Simulation summary

- L21 AlNi2Zr: PBEsol, Reuss's bound at 300 K Reuss lower bound on the bulk modulus at room temperature from GGA-PBEsol 159 GPa
- ThAs (thorium monoarsenide) (space group Fm-3m): PBEsol, Reuss's bound at 300 K Reuss lower bound on the bulk modulus at room temperature from GGA-PBEsol 106 GPa; vs experiment: bulk modulus = 118 GPa (high-pressure X-ray diffraction)
- Heusler Pd2HfAl (space group Fm-3m): PBEsol, Reuss's bound at 300 K Reuss lower bound on the bulk modulus at room temperature from GGA-PBEsol 164 GPa